First-principles data

According to PBE, SiGe in I-4m2 has a lowest optical phonon at the zone centre (negative if imaginary) of 90.84 cm⁻¹.
At the LDA level, Sn2WMoS8 in Pmm2 (+3% uniaxial strain along [100], other dimensions held) (remark: doubtful: a control may not isolate what it is meant to, or may not be quite as described) shows a density of states within about 0.4 eV of the Fermi level of 0.318 states/eV per atom.
According to PBE, PbSiC₂ in P3m1, #156 (-0.5% (101̄0) biaxial strain) has an energy relative to the unstrained cell of 0.731 meV/atom and a mean in-plane stress, positive in tension of -1.660 GPa.
According to SCAN, magnesium cobalt phosphide (Mg₅Co₉P₇) in P6̄, #174 (+1% strain applied along the [0001] axis) has a computed band gap of 0.00 eV.
At the LDA level, As₂PCl in P3m1, #156 shows a volume of 19.6 Å³/atom.
At the PBEsol level, AlB2-type niobium diboride in P6/mmm, #191 (+1.2% (0001) biaxial strain) shows a density of states within about 0.2 eV of the Fermi level of 0.324 states/eV per atom, a mean Fermi velocity of 8.338 10⁵ m/s, an energy relative to the unstrained cell of 4.481 meV/atom and a mean in-plane stress, positive in tension of 6.862 GPa.
According to PBE, La₂NP in R3̄m, #166 has an energy of formation of -1.33 eV/atom.
According to PBE+D3(BJ), Janus SnSSe has a shear modulus (Hill average) of 21.24 GPa, a Young's modulus (Hill average) of 52.99 GPa, an elastic constant C11 of 113.0 GPa, an elastic constant C12 of 30.55 GPa and an elastic constant C13 of 15.46 GPa.
According to TPSS, a sheet of AsSbSeTe2 has a computed smallest direct gap of 0.645 eV.
According to HSE06@PBE, M-yttrium orthotantalate has a computed band gap of 5.89 eV. Experiment gives YTaO4 (C2/c) a band gap of 5.0 eV (transmittance).
According to LDA, A15 V₃As (+1.5% (110) biaxial strain) has a lowest optical phonon at the zone centre (negative if imaginary) of 150.8 cm⁻¹.
At the SevenNet-l3i5 (machine-learned potential) level, lithium cadmium zinc fluoride (Li₂CdZnF₆) in R3, #146 (-0.5% (112̄0) biaxial strain) shows an energy relative to the unstrained cell of 0.161 meV/atom and a mean in-plane stress, positive in tension of -0.445 GPa.